Computed values

Formula; Symmetry; System; expt.; Method; Remark; Result
gallium(III) phosphate; I-4; -; GaPO4 (P3121): volume 12.60 Å³/atom (173 K, diffraction); PBEsol; -; cell volume per atom 15 Å³/atom
SrClBr; R-3m; fixed BaClBr cell; -; optB88-vdW; without LO-TO splitting; highest phonon wavenumber at q = 0 (without LO–TO splitting) 153 cm-1